{"compound": "BaAg2IrF8", "space_group": "P2/m", "system": "(100) in-plane biaxial strain of +1.5%", "method": "PBEsol", "density of states within about 0.4 eV of the Fermi level [states/eV per atom]": 0.453, "spin polarisation near the Fermi level [%]": -44.06, "largest spin moment on one atom [μB]": 0.430, "energy relative to the unstrained cell [meV/atom]": 1.675, "mean in-plane stress, positive in tension [GPa]": 1.225}
{"compound": "HfVRuNi", "space_group": "P4mm", "method": "SevenNet-l3i5 (machine-learned potential)", "lowest optical phonon at the zone centre (negative if imaginary) [cm⁻¹]": 77.81}
{"compound": "SbAs3Te6", "space_group": "P2_1/m", "system": "(001) in-plane biaxial strain of +3.6%", "method": "HSE06", "volume [Å³ per atom]": 33}
{"compound": "LiMgAsO4", "space_group": "I-4", "method": "SevenNet-0 (machine-learned potential)", "lowest optical phonon at the zone centre (negative if imaginary) [cm⁻¹]": 184.8}
{"compound": "stannite Cu2CdSiTe4", "space_group": "I-42m", "system": "(110) in-plane biaxial strain of +1.2%", "method": "HSE06", "volume [Å³ per atom]": 29}
{"compound": "AgScS2", "space_group": "P3m1", "method": "PBEsol", "hole mass (harmonic mean over directions) [m_e]": 0.435, "shear modulus (Hill average) [GPa]": 21.67, "Young's modulus (Hill average) [GPa]": 59.61, "elastic constant C11 [GPa]": 115.0, "elastic constant C12 [GPa]": 53.81}
{"compound": "OsTlBr6", "space_group": "R-3m", "system": "[11-20] axis strained by +1.5%, remaining dimensions unchanged", "method": "PBEsol", "largest spin moment on one atom [μB]": 1.624, "energy relative to the unstrained cell [meV/atom]": 0.165, "uniaxial stress, positive in tension [GPa]": 0.176}
{"compound": "ScAl3P4S12Se4", "space_group": "P1", "method": "r2SCAN", "density [g/cm³]": 2.732, "mean distance to the nearest neighbour [Å]": 2.118, "lattice constant a [Å]": 8.504, "lattice constant b [Å]": 8.554, "lattice constant c [Å]": 9.916, "mean distance from the Sc site to its 4 nearest neighbours [Å]": 2.542}
{"compound": "SrCu2AsF8", "space_group": "P-1", "method": "PBEsol", "formation energy [eV per atom]": -2.1}
{"compound": "Be4ZnTe5", "space_group": "I-4m2", "method": "HSE06", "computed band gap [eV]": 2.7}
{"compound": "Rb2LiMnH6", "space_group": "P-3m1", "method": "MS-B86bl", "volume [Å³ per atom]": 16}
{"compound": "ScTaZr6", "space_group": "P-6m2", "method": "BEEF-vdW", "formation energy [eV per atom]": 0.1}
{"compound": "B-type Sc2O3", "space_group": "C2/m", "system": "1.5 GPa", "method": "rigid-ion Morse (force field)", "volume [Å³ per atom]": 11, "measured": "Sc2O3 (Ia-3) at ambient pressure: volume = 11.80 Å³/atom (diffraction)"}
{"compound": "Zn8SeTe7", "space_group": "Pmm2", "method": "r2SCAN", "hole mass (harmonic mean over directions) [m_e]": 0.231, "shear modulus (Hill average) [GPa]": 25.67, "Young's modulus (Hill average) [GPa]": 66.01, "Poisson's ratio (Hill average)": 0.285, "longitudinal speed of sound in a polycrystal [km/s]": 3.914}
{"compound": "Zr3TaNb8", "space_group": "R3m", "method": "HSE06", "formation energy [eV per atom]": 0.1}
{"compound": "BiGaWO6", "space_group": "P312", "method": "HSE06", "bulk modulus [GPa]": 153}